Simulation summary

PBE0@PBE gives monoclinic ZrGeSi2O8 (P2/m, no. 10) (+2% biaxial strain in the (100) plane, other dimensions held) a theoretical minimum direct band gap of 4.142 eV.
HSE06@PBE predicts that monoclinic potassium hexabromostannate (P2_1/c, no. 14) has a theoretical minimum direct band gap of 2.869 eV.
PBEsol predicts that orthorhombic Cs2ZnS2 (Ibam, no. 72) has a theoretical minimum direct band gap of 2.991 eV.
r2SCAN predicts that BC8 carbon (+1.2% biaxial strain in the (110) plane) has a theoretical minimum direct band gap of 2.703 eV. Measurements on unstrained C (diamond, Fd-3m) find a smallest direct gap of 7.5 eV (approximate).
PBE gives rhombohedral LaBiAl2O6 (R32, no. 155) a theoretical minimum direct band gap of 2.736 eV.
HSE06 predicts that an isolated sheet of Bi2InSbTe6 (+1% biaxial strain in its plane) has a theoretical minimum direct band gap of 1.259 eV.
HSE06 gives Be3ZnO4 (Amm2) (+3.6% shear strain between [001] and [010]) a theoretical minimum direct band gap of 5.527 eV.
r2SCAN predicts that tetragonal titanium dioxide (P4_2/nmc, no. 137) has a theoretical minimum direct band gap of 2.935 eV. Experiment gives TiO2 (anatase, I41/amd) a smallest direct gap of 3.5 eV.
HSE06@PBE predicts that AlN (Fm-3m) has a theoretical minimum direct band gap of 6.826 eV. As measured, AlN (F-43m) has a smallest direct gap of 5.93 eV (film, spectroscopic ellipsometry).
PBE predicts that monoclinic Bi5Sb3Se12 (Pm, no. 6) has a theoretical minimum direct band gap of 0.945 eV.
MS2 predicts that β-quartz GeO2 (P6222) has a theoretical minimum direct band gap of 3.310 eV. In the lab, GeO2 (rutile, P42/mnm) shows a band gap of 4.68 eV (10 K, optical absorption).
HSE06 gives tetragonal lead hafnate (I4/m, no. 87) a theoretical minimum direct band gap of 3.446 eV. As measured, PbHfO3 (perovskite, Pbam) has a band gap of 3.4 eV (optical measurement).
HSE06 gives tetragonal lutetium tantalate (P-4m2, no. 115) a theoretical minimum direct band gap of 4.241 eV.
HSE06@PBE predicts that rhombohedral YInN2 (R-3m, no. 166) (at 4.5 GPa) has a theoretical minimum direct band gap of 3.290 eV.
HSE06@PBE gives cubic K4SnS4 (P-43m, no. 215) a theoretical minimum direct band gap of 3.021 eV.
r2SCAN predicts that rhombohedral Na2MgC2O6 (R-3, no. 148) (at 2.5 GPa) has a theoretical minimum direct band gap of 5.458 eV.
PBEsol gives monoclinic ordered CuInS1.5Se0.5 (C2, no. 5) (remark: doubtful: the gap is so narrow that the bands may be crossed or inverted) a theoretical minimum direct band gap of 0.023 eV. Experiment gives CuInS1.5Se0.5 (alloy, I-42d) a band gap of 1.33 eV (film, 295 K, optical transmission).
r2SCAN gives tetragonal LiBGeO4 (I-4, no. 82) a theoretical minimum direct band gap of 5.846 eV.
HSE06 gives monoclinic cuprous aluminum tetrachloride (P2/m, no. 10) a theoretical minimum direct band gap of 3.661 eV. In experiments on CuAlCl4 (P-42c), the optical gap is 4.39 eV (powder, diffuse reflectance).
PBE+SOC gives rocksalt tin selenide a theoretical minimum direct band gap of 0.203 eV. Experimentally, SnSe (orthorhombic (GeS-type, Pnma)) has a smallest direct gap of 1.07 eV (single crystal, 20 K, photoreflectance).
r2SCAN gives trigonal KZnLaH6 (P3m1, no. 156) a theoretical minimum direct band gap of 2.055 eV.
vdW-DF predicts that LiHTa2O6 (R3) has a theoretical minimum direct band gap of 3.657 eV.
revPBE predicts that orthorhombic RbAuO2 (Cmcm, no. 63) (+0.8% biaxial strain in the (001) plane) has a theoretical minimum direct band gap of 1.593 eV.
LDA+SOC predicts that tetragonal tin disulfide (P4_2/nmc, no. 137) has a theoretical minimum direct band gap of 0.672 eV. When SnS2 (CdI2 type, P-3m1) is measured, the smallest direct gap is 2.88 eV (single crystal, forbidden direct transitions, optical absorption).